First-principles data

1. Ni3S2 (space group R32): PBEsol atomic volume 12.8 Å³ per atom [measured: volume 13.60 Å³/atom (diffraction)]
2. Br$_{3}$F (space group Cmc2$_{1}$): rVV10 atomic volume 27.2 Å³ per atom
3. Ga$_{2}$SrSe$_{2}$Te$_{2}$ (space group Cccm): rev-vdW-DF2 atomic volume 30.7 Å³ per atom
4. AuLiH$_{2}$ (space group R$\bar{3}$m), uniaxially strained by -1% along [11$\bar{2}$0]: PBEsol+D3 atomic volume 9.4 Å³ per atom